Computed values

With r2SCAN, we obtain for MnPd (Cmmm) (remark: not the ground state) a volume of 15.1 Å³ per atom. When MnPd (P4/mmm) is measured, the volume is 14.84 Å³/atom (diffraction).
Calculations on Sc3Se2S (Immm) (+1% uniaxial strain along [001]) with LDA yield a volume of 18.6 Å³ per atom.
Calculations on Sr2IrRuFe2Ge4 (C222) with MACE-MPA-0 (machine-learned potential) yield a bulk modulus of 71 GPa.
With PET-OMat-S (machine-learned potential), we obtain for HfTiIn (P4/nmm) (on the lattice of HfZrIn) a lowest optical phonon at the zone centre (negative if imaginary) of 71.76 cm⁻¹.